Simulation summary

1. wurtzite cadmium monosulfide, on the lattice of HgS: r²SCAN average distance from each atom to its closest neighbor 2.570 Å, average of the 4 shortest interatomic distances from the Cd site 2.572 Å
2. Pt2PdNiSi4 [Pm], -1.2% biaxial strain in the (100) plane: GGA-PBE DOS within ~0.2 eV of EF 0.294 states/eV per atom, ΔE vs. the undeformed cell 3.833 meV atom⁻¹, mean in-plane stress σ∥ (positive = tensile) -3.303 GPa
3. Li2NiCo3O8 [#160], at 3 GPa: GGA-PBE a-axis length 5.640 Å, lattice constant c 13.96 Å, density 4.890 g cm⁻³, average distance from each atom to its closest neighbor 1.867 Å, shortest Li–X distance (X in the first shell) 1.894 Å, longest Li–neighbour distance in the first coordination sphere 2.013 Å
4. La2AgGa [#123], at 6 GPa: GGA-PBEsol cell volume per atom 23.7 A^3/atom
5. cubic barium dichloride, -1.5% uniaxial strain along [001]: GGA-PBE electron effective mass m* 0.41 m_e
6. HgGaSe2 [I-42m]: MACE-MPA-0 (machine-learned potential) softest optical mode frequency at q = 0 (negative if unstable) -41.46 cm-1
7. In2Ga3P2As3 [Imm2]: PET-OMAD-S (machine-learned potential) formation energy -0.27 eV atom⁻¹
8. tetragonal barium metatitanate [#99]: optB88-vdW softest optical mode frequency at q = 0 (negative if unstable) -144.5 cm-1
9. Ge2ScSbTe5 [#8]: r²SCAN density 5.678 g cm⁻³, average distance from each atom to its closest neighbor 2.798 Å, a-axis length 13.43 Å, lattice constant b 5.999 Å, lattice constant c 9.481 Å, lattice parameter β (conventional cell) 133.3 deg
10. Ge2SiN4 [#9], +3.6% shear strain between [100] and [010]: GGA-PBE (remark: doubtful) orientationally averaged effective hole mass (harmonic average) 1.399 m_e
11. HfNb2TiO8 [Cmm2], +1.5% biaxial strain in the (010) plane: DFT-LDA magnetic moment 0.00 μ_B/atom
12. KYMn2O6 [#187]: GGA-PBE largest atomic spin magnetic moment 2.678 μB
13. tin dibromide [#62]: DFT-LDA computed band gap 2.25 eV; vs measured: band gap = 3.4 eV
14. SnSi4C5 [#156]: HSE06@PBE computed lowest direct band-gap energy E_dir 3.174 eV
15. TiRu3CN3 [#156], on the lattice of TiMo3CN3: GGA-PBE DOS within ~0.2 eV of EF 0.807 states/eV per atom, DOS spin polarization near EF -0.67 %, largest atomic spin magnetic moment 0.372 μB
16. 2H-tungsten(IV) selenide [#194]: optB86b-vdW (remark: without LO-TO splitting) highest-frequency Γ mode without LO–TO splitting 301 cm-1; vs measured: highest zone-centre phonon = 310 cm⁻¹ (resonant Raman scattering)